Calculated properties

Calculations on MgCoO₂ (space group #8) with LDA yield a maximum spin magnetic moment on a single atom of 2.133 μB. Calculations on Rb₄CoNi₃F₁₂ (space group #166) with PBE+U yield a maximum spin magnetic moment on a single atom of 2.780 μB. Calculations on Mn₃Zn₅O₈ (space group #8) with PBE+U yield a maximum spin magnetic moment on a single atom of 4.560 μB. Calculations on Cr₂Ga₂GeO₈ (space group #12) with r2SCAN yield a maximum spin magnetic moment on a single atom of 2.860 μB. With PBE+U, we obtain for low-temperature 4H-strontium manganite a maximum spin magnetic moment on a single atom of 2.990 μB. Measurements on SrMnO3 (C2221) find an ordered moment of 2.27 μB (4-layer polytype, for Mn, neutron powder diffraction). Calculations on ScCr₃ZnO₈ (space group #186) with PBE+U yield a maximum spin magnetic moment on a single atom of 2.600 μB. Calculations on ScV₄Cu₃O₁₂ (space group #12) with PBE+U yield a maximum spin magnetic moment on a single atom of 1.340 μB. Calculations on Rb₃Fe₂ZnF₉ (space group #194) with r2SCAN yield a maximum spin magnetic moment on a single atom of 3.670 μB. With HSE06, we obtain for Ca₂Cr₂O₅ (space group #55) (remark: not the ground state) a maximum spin magnetic moment on a single atom of 2.832 μB. Calculations on Cr₄OS₃Cl₄ (space group #25) with LDA+U yield a maximum spin magnetic moment on a single atom of 3.027 μB. With optB86b-vdW, we obtain for NbVO4 (space group Cmmm) (remark: not the ground state) a maximum spin magnetic moment on a single atom of 1.328 μB. Calculations on SrCoGa (space group #57) with PBE yield a maximum spin magnetic moment on a single atom of 0.100 μB. With r2SCAN, we obtain for VCuBr₂F (space group #10) (pressurized to 10 GPa) a maximum spin magnetic moment on a single atom of 2.611 μB. Calculations on Sc₆Fe₂Sn (space group #71) with PBE yield a maximum spin magnetic moment on a single atom of 0.450 μB. Calculations on MnZnS2 (space group Cm) (-0.5% biaxial strain in the (001) plane) with r2SCAN+rVV10 yield a maximum spin magnetic moment on a single atom of 4.074 μB. With PBE, we obtain for Y2Cr17C3 (space group R-3m) a maximum spin magnetic moment on a single atom of 0.000 μB.